Calculated properties

With r²SCAN, we obtain for a neutral Te vacancy (7-fold site) in Sc7As2Te2 in Imm2 (33-atom cell) an avg. 1NN radial relaxation around the defect (+ outward, − inward) of -0.069 Å and a maximum displacement of a host atom from its unrelaxed position of 0.107 Å.
With rev-vdW-DF2, we obtain for SiSTe in P21/c an E_onset (α = 10 μm⁻¹) of 2.232 eV, a R(589 nm) of 30.42 %, an index of refraction at 589 nm of 3.426, an extinction coefficient k at 589 nm of 0.325, an index of refraction at 193 nm of 2.021 and an extinction coefficient k at 193 nm of 1.817.
Calculations on orthorhombic CoCr5 in Cmmm, #65 with LDA yield an average DOS within approximately ±0.2 eV of the Fermi level of 1.723 states/eV per atom and a highest spin magnetic moment among all atomic sites of 0.000 μ_B.
With r²SCAN, we obtain for a (11-20) slab of Hf4Sb2AsP (about 8 Å thick, with Bi for the outermost P) a theoretical electronic band gap of 0.00 eV.
Calculations on the (110) surface of NbRhAl2 in P4/mmm (10.4 Å film) with HSE yield an average DOS within approximately ±0.2 eV of the Fermi level of 0.426 states/eV per atom.
With r²SCAN, we obtain for a neutral Va(Ag) center (next to 8 Ag and 4 Pd) in triclinic Ag5Pd2 in P-1, #2 (28-atom cell, Ag-rich) a ΔE_f of 1.12 eV.
With PBEsol+DMFT, we obtain for a (001)-oriented monoclinic CuNi2 surface in C2/c, #15 (10.1 Å film) a largest lasting magnetic moment of any d shell in the paramagnetic regime of 0.482 μ_B, a largest instantaneous d-shell moment m_inst of 1.022 μ_B and an effective mass enhancement of 2.688.
With PBEsol+DMFT, we obtain for tetragonal In5Ti4Sc in P4/mmm, #123 a largest lasting magnetic moment of any d shell in the paramagnetic regime of 0.448 μ_B, a largest instantaneous d-shell moment m_inst of 1.695 μ_B and an effective mass enhancement of 1.336.
With HSE, we obtain for a (10-10)-oriented hexagonal Be3N2 surface (7.4 Å film) an average nearest-neighbor distance ⟨d_NN⟩ of 1.646 Å, a height difference between the highest and lowest nuclei in the film of 6.415 Å and a shortest nearest-neighbor distance of 1.527 Å.
With HSE, we obtain for a (100)-oriented tetragonal Sc5Sb4S surface in I4/mmm, #139 (6.0 Å film) (remark: doubtful: it includes the strain energy of another functional's geometry) an E_surf of 1.13 J/m².
With HSE, we obtain for a (0001) slab of Al4Ir2Mn (about 13 Å thick (on the ordered crystal's own axes)) an average DOS within approximately ±0.2 eV of the Fermi level of 0.310 states/eV per atom, a spin polarisation in the vicinity of the Fermi level of -44.61 % and a highest spin magnetic moment among all atomic sites of 3.869 μ_B.
With r²SCAN, we obtain for a Cu(Ta) center (12-fold site) in tetragonal Ta3B2 in P4/mbm, #127 (8.33% Cu) an average DOS within approximately ±0.4 eV of the Fermi level of 0.297 states/eV per atom.
Calculations on the (100) surface of BaMnIrAs2 in I-4m2 (7.9 Å film) with GGA-PBEsol (remark: not the ground state) yield a net magnetization of 0.54 Bohr magnetons per atom.
Calculations on a (001)-oriented monoclinic Al2O3 surface in C2/c, #15 (11.6 Å film) with HSE yield an ionisation energy of 7.36 eV.
With r²SCAN, we obtain for a neutral Mo(Hf) center in cubic MoHfBa2O6 in Fm-3m, #225 (40-atom cell) (remark: doubtful) an average DOS within approximately ±0.4 eV of the Fermi level of 0.350 states/eV per atom, a spin polarisation in the vicinity of the Fermi level of 51.29 %, a net spin magnetisation per cell of 5.864 μ_B and a highest spin magnetic moment among all atomic sites of 1.205 μ_B.
With MS-B86bl, we obtain for O substituting for N (next to 6 V) in Ti2V2CN3 in R-3m (1 in 12) an average DOS within approximately ±0.4 eV of the Fermi level of 0.424 states/eV per atom.
With HSEsol, we obtain for a neutral Va(Ni) center (next to 2 Hf, 9 Ni and 1 P) in monoclinic Ni11HfP in C2/m, #12 (26-atom cell) an average DOS within approximately ±0.4 eV of the Fermi level of 0.644 states/eV per atom.
Calculations on trigonal Bi2Se3 in P-3m1, #164 with HSE06+D3 yield a V/N of 29.8 Å3/atom. In the lab, Bi2Se3 (R-3m) shows a volume of 28.38 Å³/atom (diffraction).
With WC, we obtain for MgSnCoF6 in P312 a highest spin magnetic moment among all atomic sites of 2.599 μ_B.
With GGA-PBEsol, we obtain for a neutral B(i) center in triclinic Pt5B2 in P-1, #2 (28-atom cell) an average DOS within approximately ±0.4 eV of the Fermi level of 0.343 states/eV per atom.
With HSE, we obtain for a (010)-oriented orthorhombic AuAg3S2 surface in Ibam, #72 (12.7 Å film) a theoretical electronic band gap of 2.10 eV.
With r2SCAN+D3(BJ), we obtain for hexagonal In2TeSe in P63mc, #186 an E_form of -0.54 eV atom⁻¹.
Calculations on a Fe(Co) center (4-fold site) in orthorhombic Co5B2P in Fmmm, #69 (1 in 20) with GGA-PBEsol (remark: doubtful: it relaxed to a cell whose proportions differ from the given one's by over 8%) yield a substitution energy E_sub of 0.15 eV.
Calculations on the (11-20) surface of TlTaF6 in R-3m (11.6 Å film) with GGA-PBEsol yield an average nearest-neighbor distance ⟨d_NN⟩ of 2.023 Å, a height difference between the highest and lowest nuclei in the film of 10.50 Å and a shortest nearest-neighbor distance of 1.885 Å.